First-principles data

crystal; space group; system; functional; remark; result; experimental value
NaCl-type BaSe; -; at p = 0.5 GPa; PET-OMat-S (machine-learned potential); without LO-TO splitting; ω_max(Γ) 102 cm⁻¹; BaSe (Fm-3m) at ambient pressure: highest zone-centre phonon 100 cm⁻¹ (infrared reflection TO mode)
WMoN2; Imm2; -1% uniaxial strain along [010]; DFT (PBEsol); -; "density of states N(E) averaged over approximately E_F ± 0.2 eV 0.406 states/eV per atom; elastic strain energy 2.196 meV atom⁻¹; uniaxial stress σ (positive in tension) -7.142 GPa"; -
LiMg2Cd3O8; R3m, no. 160; -; DFT (PBEsol); -; density of states N(E) averaged over approximately E_F ± 0.4 eV 0.819 states/eV per atom; -
HfMoN2; P-3m1; +2% biaxial strain in the (11-20) plane, other dimensions held; DFT (PBE); -; "mean nearest-neighbour (NN) spacing 2.260 angstrom; d_min(Hf–first shell) 2.293 angstrom; distance from hafnium to the furthest atom in its first coordination sphere 2.299 angstrom"; -
La3Ir4Fe4B6; Fmm2; -; DFT (PBEsol); -; magnetic moment per atom 0.09 Bohr magnetons per atom; -
Pt4SSeTe6; P3m1, no. 156; -; optB88-vdW; doubtful: it includes the strain energy of another functional's geometry; enthalpy of formation -0.02 eV atom⁻¹; -
PbPS3; -; sheet, +4% biaxial strain in its plane; hybrid DFT (HSE06); -; ionization potential (IP) 6.65 eV; -
Sn5STe4; I4/mmm, no. 139; cell parameters taken from Pb5STe4; DFT (PBE); -; calculated VBM–CBM gap 0.00 eV; -